With r²SCAN+rVV10, we obtain for CsOsTeO₆ in No. 91 a mean atomic volume of 14.7 Å³ per atom.

Calculations on strontium hexaborate (SrB₆O₁₀) in No. 1 with r2SCAN meta-GGA yield a mean atomic volume of 8.0 Å³ per atom.

With HSE06 hybrid DFT, we obtain for CsRbMoO₄ in No. 62 a mean atomic volume of 22.4 Å³ per atom.

Calculations on LuBi(BO₃)₂ in No. 11 with r2SCAN meta-GGA yield a mean atomic volume of 11.6 Å³ per atom.

With r2SCAN meta-GGA, we obtain for VO(OH) in Pnma a mean atomic volume of 8.7 Å³ per atom.

Calculations on Cs₃Fe₂Cl₇F₂ in No. 5 with r²SCAN+U+rVV10 yield a mean atomic volume of 26.8 Å³ per atom.

With r2SCAN meta-GGA, we obtain for PbBiO₂F in No. 11 a mean atomic volume of 17.9 Å³ per atom.

In the lab, Sr2Pt2Cd (Immm) shows a volume of 24.86 Å³/atom (293 K, diffraction). With r2SCAN meta-GGA, we obtain for Sr2Pt2Cd in Immm a mean atomic volume of 24.9 Å³ per atom.

With r²SCAN+rVV10, we obtain for TlScAlF₇ in No. 2 (no spin) a mean atomic volume of 13.6 Å³ per atom.

Calculations on Ba₃Mn₄Pb₂Bi₂ in No. 139 with r2SCAN meta-GGA yield a mean atomic volume of 31.4 Å³ per atom.

With r2SCAN meta-GGA, we obtain for Cs2PbHgF6 in Fm-3m a mean atomic volume of 23.5 Å³ per atom.

Calculations on KCrSn₂O₆ in No. 6 with r²SCAN+U yield a mean atomic volume of 15.8 Å³ per atom.

Calculations on K₅Mo₁₁O₃₁ in No. 38 with r2SCAN meta-GGA yield a mean atomic volume of 12.5 Å³ per atom.

Calculations on TiAuIn in No. 194 (no spin) with r2SCAN meta-GGA yield a mean atomic volume of 18.4 Å³ per atom.

In the lab, Li2CO3 (C2/c) shows a volume of 9.74 Å³/atom (diffraction). Calculations on high-pressure hexagonal lithium carbonate with HSE06 hybrid DFT yield a mean atomic volume of 8.1 Å³ per atom.

Calculations on Na3Mo2Br9 in P1 with r²SCAN+rVV10 yield a mean atomic volume of 28.1 Å³ per atom.